Computed values

compound & symmetry & case & theory & calculated bandgap energy [eV] & experiment \\
\hline
Cu$_{2}$InAlO$_{4}$ & P$\bar{3}$m1, trigonal & - & GW (G0W0 from PBE) & 1.8 & - \\
cubic LAO & - & -1% biaxial strain in the (001) plane & GW (G0W0 from PBE) & 4.5 & unstrained LaAlO3 (R-3c): band gap 5.6 eV (single crystal, optical measurement) \\
Mn2CoNi & Pmmm & -2% biaxial strain in the (001) plane & LDA & 0.0 & - \\
HfSi$_{2}$O$_{6}$ & C222, orthorhombic & +2% uniaxial strain along [010] & HSE06@PBE & 6.6 & - \\
In$_{6}$Sn & C2/m, monoclinic & -1.5% biaxial strain in the (001) plane & PBEsol & 0.0 & - \\
CoNi$_{4}$Si$_{10}$ & C2/m, monoclinic & -1.5% uniaxial strain along [010] & PBE & 0.0 & - \\
TiVSi$_{2}$ & Pmm2, orthorhombic & +2.4% biaxial strain in the (010) plane, other dimensions held & PBEsol & 0.0 & - \\
SrCaMoWO8 & I-4 & +3% biaxial strain in the (001) plane & HSE06@PBE & 5.6 & - \\
ordered Hf$_{0.25}$Zr$_{0.75}$N & C2/m, monoclinic & +2.4% uniaxial strain along [010] & LDA & 0.0 & - \\
V$_{2}$Te$_{3}$ & R$\bar{3}$, rhombohedral & -1% biaxial strain in the (0001) plane & PBEsol & 0.0 & - \\
α-aluminium sulfide & P6$_{1}$, hexagonal & - & vdW-DF-C09 & 3.0 & band gap 4.1 eV (α, 300 K) \\
PtAl & R$\bar{3}$m, rhombohedral & - & TPSS & 0.0 & PtAl (cubic chiral B20 (FeSi type), P213): band gap 0 eV (metallic, no gap) \\